Crystal & Space group & System & Method & Remark & Result & lab value \\
\hline
ZrTaSi & I4/mmm & under +1.5% shear between [001] and [100] & HSE06 hybrid DFT & without LO-TO splitting & maximum zone-center phonon frequency (no LO-TO splitting) 356 cm-1 & - \\
Co2Al2SiGe & Imma & - & r2SCAN meta-GGA & - & electronic density of states near the Fermi level (within about 0.4 eV) 0.338 states/eV per atom; spin polarisation near the Fermi level 25.19 %; maximum phonon frequency at Γ (simulation cell) 423.5 cm-1; largest local spin magnetic moment μ_spin 0.621 Bohr magnetons & - \\
Sc2AlN3 & C2/m & - & M06-HF & - & theoretical E_g 6.95 eV & - \\
Sr2Ni2InSn5 & Amm2 & - & r2SCAN meta-GGA & - & ΔH_f -0.44 eV/atom & - \\
LaRuRh2B & P4/mmm & - & r2SCAN meta-GGA & - & density ρ 9.835 g/cc; mean nearest-neighbour distance 2.302 Å; a 4.245 Å; length of lattice vector c 4.277 Å; La-site bond length averaged over the 12 nearest neighbours 3.009 Å & - \\
γ-Sr2GeSe4 & - & -2.25% (001) biaxial strain & r2SCAN meta-GGA & - & low-frequency dielectric constant 10.9 & - \\
LaPt4Zn & Cmmm & - & DFT (PBEsol) & - & compression modulus 176 GPa & - \\
BFCl2 & Cmcm & at a pressure of 6 GPa & r²SCAN+D3(BJ) & - & lowest Γ-point phonon frequency excluding acoustic modes (imaginary reported as negative) 76.43 cm-1 & - \\
SrMn2Bi2 & I4/mmm & at a pressure of 0.5 GPa & HSE06 hybrid DFT & - & theoretical lowest direct bandgap 0.946 eV; largest local spin magnetic moment μ_spin 4.568 Bohr magnetons & - \\
MgHfIrZn & F-43m & - & BLYP & without LO-TO splitting & maximum zone-center phonon frequency (no LO-TO splitting) 269 cm-1 & - \\
Cu2Sb-type manganese aluminum germanide & P4/nmm & -2% (110) biaxial strain & HSE12 & doubtful & average volume per atom 16.4 A^3/atom & unstrained MnAlGe (P4/nmm): volume = 15.15 Å³/atom (diffraction) \\
Ta7Mo & Cmmm & - & optPBE-vdW & without LO-TO splitting & maximum zone-center phonon frequency (no LO-TO splitting) 190 cm-1 & - \\
Mo2Ge3 & I4/mmm & - & DFT (PBEsol) & - & ΔH_f -0.10 eV/atom & - \\
Cd2Pd3Si & R-3m & - & r2SCAN meta-GGA & - & theoretical E_g 0.00 eV & - \\
Ca2La2Ir & P4/mmm & - & DFT (PBEsol) & - & C33 65.33 GPa; C44 14.49 GPa; isotropically averaged Drude plasma energy 2.727 eV; free-carrier plasma energy in the ab plane 2.810 eV; Drude plasma frequency for light polarized along c 2.552 eV; ρ_0λ averaged over transport directions 25.55 10⁻¹⁶ Ω m² & - \\
In3AlN2As2 & R3m & - & optB88-vdW & - & electronic density of states near the Fermi level (within about 0.2 eV) 0.098 states/eV per atom & - \\
LaNi2In & R-3m & - & HSE12s+SOC & - & theoretical E_g 0.00 eV & - \\
MoCu3 & Pmmn & - & DFT (PBEsol) & without LO-TO splitting & maximum zone-center phonon frequency (no LO-TO splitting) 266 cm-1 & - \\
LuZr2N3 & I4/mmm & - & r²SCAN+SOC & - & average volume per atom 12.4 A^3/atom & - \\
r-boron monosulfide & R-3m & - & PBEsol on HSE06 bands+SOC & doubtful & mobility of holes in the c direction at 300 K 310.8 cm²/(V s) & - \\
MgLa2SiO6 & R-3 & - & DFT (PBEsol) & - & average ε_∞ 4.742; directionally averaged long-wavelength refractive index 2.178; refractive index difference n_e − n_o -0.022 & - \\
Pd2B & Pnnm & - & r²SCAN+SOC & - & average volume per atom 12.7 A^3/atom & volume = 12.47 Å³/atom (diffraction) \\
Y2PdSn & Amm2 & - & DFT (PBEsol) & - & compression modulus 79 GPa & - \\
wolframite nickel tungstate & - & +1% (001) biaxial strain & PBEsol0 & not the ground state & largest local spin magnetic moment μ_spin 1.739 Bohr magnetons & unstrained NiWO4 (P2/c): ordered moment = 2.25 μB (single crystal, for Ni, single-crystal neutron diffraction) \\
rhombohedral tungsten disulfide & - & +3% (0001) biaxial strain & rev-vdW-DF2 & - & average volume per atom 18.8 A^3/atom & unstrained WS2 (R3m): volume = 17.74 Å³/atom (diffraction) \\
SrMgS2O8 & R-3 & - & DFT-LDA & - & hole eff. mass (directional harmonic avg.) 2.994 m_e & - \\
2H-silicon carbide & P63mc & ε_[1-100] = -1.2%, uniaxial & SevenNet-l3i5 (machine-learned potential) & - & average volume per atom 10.4 A^3/atom & unstrained SiC (P63mc): volume = 10.34 Å³/atom (diffraction) \\
MoW3O12 & Pm & - & r2SCAN meta-GGA & doubtful: two programs disagree under PBEsol & theoretical lowest direct bandgap 1.622 eV & - \\
Fe5Ga & Cmmm & -1.6% (001) biaxial strain & DFT (PBEsol) & - & electronic density of states near the Fermi level (within about 0.2 eV) 0.841 states/eV per atom; spin polarisation near the Fermi level -6.06 %; largest local spin magnetic moment μ_spin 2.282 Bohr magnetons; E_strained − E_unstrained 2.620 meV/atom; average in-plane stress (tensile positive) -2.359 GPa & - \\
hexagonal chromium disilicide & - & at a pressure of 10 GPa & PET-OMat-S (machine-learned potential) & - & average volume per atom 11.3 A^3/atom & CrSi2 (P6422) at ambient pressure: volume = 12.02 Å³/atom (diffraction) \\
Ba2CaCl6 & P-62m & - & PET-OMat-S (machine-learned potential) & - & lowest Γ-point phonon frequency excluding acoustic modes (imaginary reported as negative) 58.90 cm-1 & - \\
Rb2AuI & Cmcm & - & HSE06 hybrid DFT & - & density ρ 4.538 g/cc; mean nearest-neighbour distance 3.485 Å; a 5.035 Å; unit-cell edge length b 27.65 Å; length of lattice vector c 5.202 Å; I-site bond length averaged over the 6 nearest neighbours 3.648 Å & - \\